Computed values

At the HSEsol level, Ca3BAsO3 in P63/mmc shows a calculated minimum vertical band gap of 2.937 eV.
According to optB88-vdW, Be<sub>2</sub>BaAs<sub>2</sub> in I4/mmm has a calculated minimum vertical band gap of 0.291 eV.
According to HSE06, zinc blende ZnS (-2% [001] uniaxial strain) has a calculated minimum vertical band gap of 3.344 eV. When unstrained ZnS (cubic, F-43m) is measured, the band gap is 3.68 eV (298 K).
According to LDA, TaAu<sub>3</sub>SSe<sub>3</sub> in R3m (in the Ag<sub>3</sub>TaSSe<sub>3</sub> lattice) (remark: doubtful: the gap is so narrow that the bands may be crossed or inverted) has a calculated minimum vertical band gap of 0.813 eV.
At the r²SCAN-L level, Au<sub>4</sub>H<sub>4</sub>SeS<sub>3</sub> in Cm (biaxial ε<sub>∥</sub> = -1.6%, (100) plane) shows a calculated minimum vertical band gap of 1.694 eV.
At the HSEsol level, KIF<sub>2</sub> in P6<sub>3</sub>/mmc (biaxial ε<sub>∥</sub> = +1.5%, (10-10) plane) shows a calculated minimum vertical band gap of 2.859 eV, a strain-induced change in total energy of 1.085 meV/atom and an average in-plane normal stress (+ tensile, − compressive) of 0.454 GPa.
According to GW (G₀W₀@PBE), RhZnScO<sub>4</sub> in Imma (biaxial ε<sub>∥</sub> = +0.75%, (100) plane) has a calculated minimum vertical band gap of 1.791 eV.
According to r2SCAN, RuNbP in F-43m has a calculated minimum vertical band gap of 1.845 eV.
At the HSE06 level, Tl<sub>2</sub>Li<sub>2</sub>STe<sub>3</sub> in C2 (biaxial ε<sub>∥</sub> = -0.5%, (001) plane) shows a calculated minimum vertical band gap of 1.350 eV, a strain-induced change in total energy of 0.216 meV/atom and an average in-plane normal stress (+ tensile, − compressive) of -0.222 GPa.
At the HSE06 level, GaIn<sub>2</sub>ScN<sub>4</sub> in C2/m (biaxial ε<sub>∥</sub> = -1.5%, (010) plane) shows a calculated minimum vertical band gap of 2.517 eV.
At the r²SCAN+SOC level, HgCdS<sub>2</sub> in R3m shows a calculated minimum vertical band gap of 0.483 eV.
At the HSE06 level, AlLiK<sub>2</sub>H<sub>6</sub> in Fm-3m (+1.6% equibiaxial strain in (001), other strain components zero) shows a calculated minimum vertical band gap of 3.874 eV.
According to evGW0@r²SCAN, NaRb<sub>2</sub>AsF<sub>6</sub> in Fm-3m has a calculated minimum vertical band gap of 7.926 eV.
At the HSE06 level, half-Heusler PtTiGe (-1% [111] uniaxial strain) shows a calculated minimum vertical band gap of 2.543 eV.
According to LDA, GaS in R-3m (-3% uniaxial strain along [11-20]) has a calculated minimum vertical band gap of 1.861 eV. In the lab, GaS (3-layer polytype, R-3m) shows a band gap of 2.55 eV (film, room-temperature photoluminescence).
At the r2SCAN level, B<sub>4</sub>PAsSb<sub>2</sub> in R3m shows a calculated minimum vertical band gap of 1.159 eV.